Calculated properties

According to optB88-vdW, PbS₃ [P2₁/m, No. 11] (pressure: 3 GPa) has a calculated E_gap of 0.00 eV.

At the PBEsol+DMFT level, Sc6RuSe2 [P-62m] (on the lattice of Sc6RuTe2) shows a calculated E_gap of 0.00 eV.

At the DFT-HSE06 level, ZnHg₄Se₂Te₃ [I4̄m2, No. 119] shows a calculated E_gap of 0.17 eV.

At the rVV10 level, CBr3F [Pnma] (at 3 GPa) (remark: without LO-TO splitting) shows a highest phonon wavenumber at q = 0 (without LO–TO splitting) of 967 cm^-1.

According to WC+SOC, Ti3NbCu2 [P4/mmm] (+2.4% biaxial strain in the (100) plane) has a D(E) averaged from about 0.2 eV below to about 0.2 eV above EF of 1.427 states/eV per atom.

At the SCAN level, SnGeCSi₅ [P222, No. 16] ([001] axis strained uniaxially by -1.5%) shows a D(E) averaged from about 0.2 eV below to about 0.2 eV above EF of 0.094 states/eV per atom.

At the DFT-PBEsol level, C₄H₁₂Cl₂CoN₂₀ [P4nc, No. 104] (pressure: 4 GPa) shows a volume per atom of 8.6 Å3/atom. In experiments on C4H12Cl2CoN20 (P4nc) at ambient pressure, the volume is 10.23 Å³/atom (153 K, diffraction).

According to HSE06+D3, GeH₃F₂NOS [P1̄, No. 2] (pressure: 0.5 GPa) has a density of 2.430 g/cm3, an average nearest-neighbor distance of 1.491 Å and a mean bond length between the Ge site and its 3 nearest neighbours of 1.515 Å.

At the DFT-PBEsol level, ZrCoGe [P63/mmc] shows a volume per atom of 15.2 Å3/atom.

At the MS1 level, Ga4BN4As [R3m] shows a D(E) averaged from about 0.2 eV below to about 0.2 eV above EF of 0.108 states/eV per atom.

At the DFT-PBEsol level, GeSiO₄ [Cmmm, No. 65] (in the SnSiO₄ lattice) shows a bulk modulus B0 of 114 GPa.

At the r2SCAN+D3(BJ)-ATM level, C₈H₂₀Cl₄Se₂Sn [P2₁/c, No. 14] (pressure: 2 GPa) shows a harmonic mean of the directional hole effective masses of 2.501 m_e.

According to DFT-r2SCAN, VPd₅Si [P4/mmm, No. 123] (in the TiPd₅Si lattice) has a second-order elastic constant C13 of 129.5 GPa, a second-order elastic constant C33 of 273.4 GPa, a second-order elastic constant C44 of 76.44 GPa, a largest local spin magnetic moment μ_spin of 1.765 Bohr magnetons, a Poisson's ratio νH in the Hill approximation of 0.316 and an aggregate compressional wave velocity VP of 5.336 km/s.

At the DFT (LDA) level, NbW3S7Te [P3m1] shows a D(E) averaged from about 0.4 eV below to about 0.4 eV above EF of 0.219 states/eV per atom.

At the DFT-r2SCAN level, InAl₄As₄Sb [I4̄m2, No. 119] shows a harmonic mean of the directional hole effective masses of 0.223 m_e, a Hill-averaged shear modulus GH of 38.17 GPa, an aggregate Young's modulus Y (VRH) of 96.39 GPa, a second-order elastic constant C11 of 126.7 GPa and a second-order elastic constant C12 of 26.66 GPa.

At the DFT-PBEsol level, Ti₃Pd₅ [P4/mmm, No. 123] shows a volume per atom of 15.0 Å3/atom.